First-principles data

formula & space group & system & theory & remark & average volume per atom [A^3/atom] & measured \\
\hline
ZrVMo & Imma, #74 & - & PET-OMat-S (machine-learned potential) & - & 17 & - \\
Al5Sb3As2 & Cm & - & PBEsol & - & 26 & - \\
MoPt2-type VNi2 & - & -0.8% biaxial strain parallel to (001) & r2SCAN & - & 11 & unstrained VNi2 (Immm): volume = 11.57 Å³/atom (diffraction) \\
ScNbMoGa & P4mm & -0.5% biaxial strain in the (110) plane & PET-OMat-S (machine-learned potential) & - & 18 & - \\
NbAuIn2 & P4/mmm, #123 & - & HSE06 & - & 19 & - \\
lithium hydrogen selenide & Cc, #9 & - & PBEsol & - & 17 & - \\
MgSr2Al7 & P-4m2 & - & r2SCAN+D3(BJ)-ATM & - & 23 & - \\
cubic Laves phase NbCr2 & - & uniaxial [001] strain of +0.8% & HISS+SOC & - & 13 & unstrained NbCr2 (Fd-3m): volume = 14.13 Å³/atom (diffraction) \\
K2TlTaSe4 & I-42m, #121 & - & LDA & - & 29 & - \\
HfNi2B2 & I4/mmm, #139 & - & r2SCAN & - & 10 & - \\
β-NiMn & - & uniaxial [001] strain of +1.5% & MEAM (force field) & - & 12 & unstrained NiMn (Pm-3m): volume = 13.23 Å³/atom (diffraction) \\
Mg2Cd5STe6 & R3m, #160 & - & B3LYP+SOC & - & 35 & - \\
Cu2ScInS3Te & P1, #1 & - & PBEsol & - & 22 & - \\
In3AlPSb3 & Amm2 & - & r2SCAN+SOC & - & 31 & - \\
Ti4PtCu & P4/mmm & - & BEEF-vdW & - & 16 & - \\
o-hafnia & Pca21, #29 & uniaxial [001] strain of -3% & PET-MAD-S 1.6 (machine-learned potential) & - & 11 & unstrained HfO2 (P21/c): volume = 11.53 Å³/atom (diffraction) \\
Y2FeZnC & P4/mmm, #123 & - & HSE06 & - & 18 & - \\
RuRh5 & P2/m, #10 & - & PET-OMat-S (machine-learned potential) & - & 14 & - \\
Zr2TaRu6Zn3 & Cmmm, #65 & - & r2SCAN+SOC & - & 15 & - \\
Mg3Sr3As4P2 & P-62m, #189 & - & r2SCAN & doubtful: the cells may differ in a second way, such as a distortion that only some of them made, so their differences needn't come from the stated change & 25 & - \\
Ag2CaGeCl6 & R3 & - & r2SCAN & - & 25 & - \\
Ba3SiSe2S2O & Cm & - & PBEsol & - & 28 & - \\
Ca2TeO & P4/mmm & - & SOGGA & - & 24 & - \\
PtCu3Al4 & P4/mmm, #123 & - & r2SCAN+rVV10 & - & 13 & - \\
tetragonal antiperovskite Li2HOCl & - & - & r2SCAN+D3(BJ) & - & 11 & - \\
CaAs2O6 & C2/m, #12 & - & LDA & - & 14 & - \\
MgTiN2 & R-3m, #166 & pressurized to 1.5 GPa & PBEsol & - & 10 & - \\
Nb2CuAg3 & P-6m2, #187 & - & r2SCAN & - & 16 & - \\
WRu3Si2 & P4/mmm & - & TPSS & - & 13 & - \\
GaB2P3 & P3m1, #156 & -1.6% biaxial strain parallel to (0001) & PET-MAD-S 1.6 (machine-learned potential) & - & 14 & - \\
CaMg5As4 & P-3m1, #164 & -1.5% biaxial strain parallel to (10-10) & LDA & - & 21 & - \\
TiAg & P-3m1, #164 & periodic 2/2 multilayer & r2SCAN & - & 17 & TiAg (P4/mmm): volume = 17.17 Å³/atom (diffraction) \\